Simulation summary

Compound; Symmetry; System; Method; Remark; Result; experiment
SnFr2I4; I4/mmm; (100)-oriented surface, film thickness 6.1 Å; r2SCAN; -; electron affinity (EA) 2.91 eV; -
Ti4SiN2; Cmcm; O dopant on a N site, sublattice concentration 1/12; SevenNet-0 (machine-learned potential); -; ΔE_sub -1.16 eV; -
VZr2CN2; P3m1; -; v2-sregTM; -; density of electronic states g(E) within roughly 0.4 eV on either side of the Fermi level 0.419 states/eV per atom; -
monoclinic gadolinium orthoniobate; -; C dopant on an O site (3-fold site), sublattice concentration 1/16; HSE06; doubtful: a label or description may not fit the structure that was computed; "calculated largest spacing between adjacent energy levels near the Fermi level 2.283 eV; calculated electronic gap between occupied and empty levels 2.283 eV"; undoped GdNbO4 (monoclinic fergusonite, C2/c): band gap = 4.93 eV (powder, UV-vis diffuse reflectance)
rock-salt cadmium monoxide; -; -; MS0; -; density of electronic states g(E) within roughly 0.4 eV on either side of the Fermi level 0.247 states/eV per atom; -
AgPt6Zr; P4/mmm; -; HISS; -; density of electronic states g(E) within roughly 0.4 eV on either side of the Fermi level 0.596 states/eV per atom; -
CoTa4P; P4/mcc; Te dopant on a P site, sublattice concentration 1/4; r²SCAN+rVV10; -; ΔE_sub 3.73 eV; -
GaAuGeSe4; C2; -; r2SCAN; -; V/N 25.0 Å³ per atom; -
Ca2Zn7Al; P-4m2; neutral Ca vacancy, 30-atom cell; LDA; -; density of electronic states g(E) within roughly 0.4 eV on either side of the Fermi level 0.491 states/eV per atom; -
Al4In3P2As5; Cm; neutral P antisite on the As site (site 4 of 5), 42-atom simulation cell, with respect to the elemental phases; LDA; doubtful: it includes the strain energy of another functional's geometry; formation energy -0.09 eV; -
PtRhYSi2; I-4m2; neutral Rh antisite on the Pt site, 25-atom simulation cell, with respect to the elemental phases; r2SCAN; -; formation energy -0.23 eV; -
Rh2FeTi3; P4/mmm; (110)-oriented surface, film thickness 4.1 Å; PBEsol; -; γ_surf 2.22 J m-2; -
Ga4InAlTe3S3; Cm; -; SCAN+rVV10; -; mixing energy relative to In2Ga4Te3S3 and Al2Ga4Te3S3 in the Cm structure -15.90 meV atom⁻¹; -
Ti4TaRu3Cu2; R3m; (11-20) surface, 4.3 Å film; PBEsol; -; density of electronic states g(E) within roughly 0.2 eV on either side of the Fermi level 1.103 states/eV per atom; -
Pt5Co; -; thin film exposing the (110) face, ~8 Å thick ({100} of the parent cubic lattice), outermost Co replaced by Fe; HSE06; -; "density of electronic states g(E) within roughly 0.2 eV on either side of the Fermi level 0.462 states/eV per atom; spin polarization ratio near the Fermi energy -10.07 %; maximum spin magnetic moment on a single atom 3.741 Bohr magnetons"; -
Sc5Hf3N8; R-3m; S substituting for N (next to 3 Hf and 3 Sc), 1 in 16; r²SCAN-L; -; density of electronic states g(E) within roughly 0.4 eV on either side of the Fermi level 0.232 states/eV per atom; -
Al5In; P4/mmm; neutral In antisite on the Al site (site 3 of 3), supercell of 54 atoms, under indium-rich conditions; HSE06; doubtful: it includes the strain energy of another functional's geometry; formation energy 0.57 eV; -
Heusler Co2MnSi; Fm-3m; Zn dopant on a Co site, sublattice concentration 1/16; PBEsol; -; ΔE_sub 1.64 eV; -
ScMnRuSi2; I-4m2; (100) surface, 5.8 Å film; HSE06; -; calculated band gap 0.00 eV; -
Pd4CuSn; C2/m; (010) surface, 8.6 Å film; HSE06; -; density of electronic states g(E) within roughly 0.2 eV on either side of the Fermi level 0.294 states/eV per atom; -
AlB2-type CrB2; P6/mmm; (10-11) surface, 3.9 Å film; HSE06; -; calculated band gap 0.00 eV; bulk CrB2 (P6/mmm): band gap = 0 eV (a metal, no gap)
TaTiMg; P4/nmm; Al dopant on a Mg site, 12.5% Al doping; r²SCAN+SOC; -; density of electronic states g(E) within roughly 0.4 eV on either side of the Fermi level 0.898 states/eV per atom; -
ordered B2CSe0.25S0.75; C2; -; MACE-MPA-0 (machine-learned potential); -; formation energy -0.05 eV/atom; -
lithium superoxide; P2_1/c; F dopant on an O site (4-fold site), sublattice concentration 1/32; HSE06; -; "calculated largest spacing between adjacent energy levels near the Fermi level 1.077 eV; maximum spin magnetic moment on a single atom 0.474 Bohr magnetons"; -
AgAsS; Pnma; (001)-oriented surface, film thickness 8.9 Å; PBEsol; -; γ_surf 0.82 J m-2; -
zinc-blende AlP; F-43m; -; SOGGA11; -; V/N 20.4 Å³ per atom; -
ScYN2; R-3m; neutral Y-site vacancy, supercell size: 28 atoms; r²SCAN+rVV10; doubtful: the moment doesn't fit the electron count, so bands are partly filled on this k-mesh; "total magnetization of the cell 2.32 Bohr magnetons; maximum spin magnetic moment on a single atom 0.305 Bohr magnetons"; -
Mo3Nb2Si10; Fmmm; -; PET-OMat-S (machine-learned potential); without LO-TO splitting; maximum zone-center phonon frequency (no LO-TO splitting) 396 cm^-1; -
Cu2CoBr4; I-42m; (101) surface, 4.9 Å film; r²SCAN+rVV10; -; γ_surf 0.24 J m-2; -
rhombohedral KO3I; -; -; SCAN; -; V/N 17.2 Å³ per atom; KO3I (P1): volume = 17.76 Å³/atom (diffraction)
ordered Sn0.25Ge0.75O2; C2; Al dopant on a Ge site (site 2 of 2), sublattice concentration 1/6; PBEsol; -; "calculated largest spacing between adjacent energy levels near the Fermi level 2.706 eV; calculated electronic gap between occupied and empty levels 0.100 eV"; -
Cd3SSe2; P3m1; neutral S-site vacancy (site 1 of 2), 36-atom simulation cell, with respect to the elemental phases; r2SCAN; -; formation energy 3.11 eV; -